First-principles data

compound & space group & system & method & net magnetic moment [μB/atom] & measured \\
\hline
iron(III) oxide & R-3c & ε$_{biax}$ = -1% in the (0001) plane & GGA-PBEsol & 0.4 & unstrained Fe2O3 (α (hematite), R-3c): saturation moment per atom = 0.002 μB (in a saturating field, along perpendicular to [111], weak ferromagnetic moment of canted antiferromagnet) \\
MnFePtCo5 & Pmmm & -2.4% uniaxial strain along [001] & BLYP & 1.4 & - \\
CsCrP$_2$Se$_7$ & C2 & - & revPBE & 0.3 & - \\
RhCoNi$_2$ & C2/m & - & GGA-PBEsol & 0.9 & - \\
Sr$_3$CoNiO$_6$ & R-3c & - & PBE+U & 0.3 & - \\
V$_4$AlSe$_8$ & F-43m & - & HSE06 & 0.4 & - \\
vanadium mononitride & Fm-3m & fixed NbN cell & MS2 & 0.9 & - \\
La$_3$Mn$_3$Al$_2$C$_2$ & P-4m2 & - & GGA-PBEsol & 0.7 & - \\
B2 iron monoaluminide & - & +2% [001] uniaxial strain & GGA-PBE & 0.4 & - \\
VSnTe$_4$ & P3m1 & - & LDA & 0.2 & - \\
Sr$_2$NiCoO$_6$ & P4/mmm & - & WC & 0.4 & - \\
CoCu$_3$ & Cmmm & +2% [100] uniaxial strain & GGA-PBE & 0.3 & - \\
cubic ErRh3C & Pm-3m & - & GGA-PBE & 0.6 & - \\
EuLa3Rh2Al14 & Imm2 & - & PBE+U & 0.4 & - \\
EuAl$_2$Si$_2$ & P-3m1 & +1.5% [0001] uniaxial strain & PBE+U & 1.4 & unstrained EuAl2Si2 (P-3m1): saturation moment per atom = 1.4 μB (single crystal, in a saturating field, 2 K, SQUID magnetisation) \\
KNaFeF$_4$ & I4mm & under an applied pressure of 3 GPa & GGA-PBEsol & 0.0 & - \\